Calculated properties

formula & space group & system & theory & remark & result & experiment \\
\hline
defect chalcopyrite CdGa2Se4 & I-4 & - & r2SCAN's bands fitted to HSE06's (with spin-orbit coupling) & - & bandgap of the input band structure (HSE06 with SOC) 2.29 eV & - \\
Pt2In3 & P-3m1 & - & r2SCAN+rVV10 & - & modulus of elasticity in shear 49 GPa; Young modulus 131 GPa & - \\
Cu$_2$ZnGeSeS$_3$ & Cm, no. 8 & - & r2SCAN meta-GGA & - & density 4.74 g/cm^3; formation energy ΔE$_{cp}$ relative to the most competing phases 11 meV atom⁻¹; energy of cohesion 3.59 eV atom⁻¹ & - \\
AlSb$_2$Te & P4/mmm, no. 123 & - & r2SCAN, intrinsic part, bands filled at 300 K & - & SHC for spin along the spin-current direction (r2SCAN) 173 ħ/e S/cm; spin Hall conductivity σ$_{SH}$ from the r2SCAN meta-GGA -163 ħ/e S/cm & - \\
Al$_6$Ge$_5$ & R-3c, no. 167 & (21-31) face & r2SCAN meta-GGA & - & surface energy per unit area 0.84 J m⁻² & - \\
AgZnInSe$_3$ & Cc, no. 9 & carriers: holes & HSE06 with spin-orbit coupling where it matters, at 300 K & - & hole density-of-states effective mass (HSE06) 0.76 m_0 & - \\
silver hexachlororhenate & R-3, no. 148 & (0001) face & r2SCAN+rVV10 & - & ionization potential 6.69 eV & - \\
RbKTe & P4/nmm & (110) surface & r2SCAN+rVV10 & - & surface energy per unit area 0.29 J m⁻² & - \\
LaPd$_3$S$_4$ & Pm-3n, no. 223 & - & r2SCAN with the coupling to phonons & - & linear specific heat coefficient at the r2SCAN level 15.33 mJ/(mol K²) & - \\
ZrCr6Si6 & P6/mmm & - & r2SCAN meta-GGA & - & density 5.69 g/cm^3; formation energy ΔE$_{cp}$ relative to the most competing phases 73 meV atom⁻¹; energy of cohesion 4.47 eV atom⁻¹; N(E$_F$) 0.54 per eV per atom & - \\
wolframite indium tantalate & P2/c, no. 13 & - & r2SCAN meta-GGA & - & LTC in the direction of easiest heat flow at room temperature from the phonon Boltzmann equation at the r2SCAN level 16.04 W/m·K & - \\
mcconnellite (cuprous chromite) & - & - & Boltzmann equation in r2SCAN+U & without scattering by spins & ratio of maximum to minimum directional lattice thermal conductivity at room temperature from the Boltzmann transport equation with r2SCAN+U 1.16; lattice thermal conductivity along the least conductive direction at room temperature (BTE, r2SCAN+U) 63.59 W/m·K; average lattice thermal conductivity at room temperature from the Boltzmann transport equation with r2SCAN+U 66.92 W/m·K; average lattice thermal conductivity at room temperature for a grain size of 20 nm (r2SCAN+U) 14.17 W/m·K & thermal conductivity = 5.5 W/(m K) (polycrystal, 300 K) \\
Y2PdSb2 & P-4m2 & - & r2SCAN+rVV10 & - & modulus of elasticity in shear 41 GPa; Young modulus 106 GPa & - \\
Ho$_2$Mg & Cmcm, no. 63 & - & r2SCAN+rVV10, for the best-conducting or the mean polarisation & above a zero of ε1 at 1.33 eV that is too damped to count & ħω_p of the lowest plasmon (most conductive polarisation or polarisation average) 11.93 eV & - \\
Ag$_2$HgSiSe$_2$S$_2$ & Pmn2$_1$, no. 31 & - & r2SCAN meta-GGA & - & total magnetic moment per atom 0.00 μB per atom & - \\
Hf$_2$Zr$_3$Ge$_4$ & P2$_1$/c, no. 14 & - & r2SCAN meta-GGA & - & modulus of elasticity in shear 71 GPa; Young modulus 181 GPa & - \\